Calculated properties

According to TM, tetragonal NiLa₂N₂ (I4/mmm) has a near-Fermi-level density of states (DOS, window half-width ≈ 0.2 eV) of 0.255 states/eV per atom. At the MACE-MPA-0+D3(BJ) (machine-learned potential) level, tetragonal indium orthotantalate (I4₁/a) (on the lattice of BiTaO4) (remark: without LO-TO splitting) shows a top zone-centre optical mode of 723 cm⁻¹. Measurements on unstrained InTaO4 (P2/c) find a highest zone-centre phonon of 829 cm⁻¹ (powder, Raman scattering). At the DFT-PBEsol level, hexagonal rubidium cadmium trichloride (P6₃/mmc) (+0.75% biaxial strain in the (10-10) plane) shows a theoretical electronic band gap of 3.5 eV. At the DFT-r2SCAN level, hexagonal ordered Cd₀.₅Mg₀.₅O (P6₃/mmc) shows a min. optical phonon freq. at Γ (imag. as negative) of -158.0 cm⁻¹.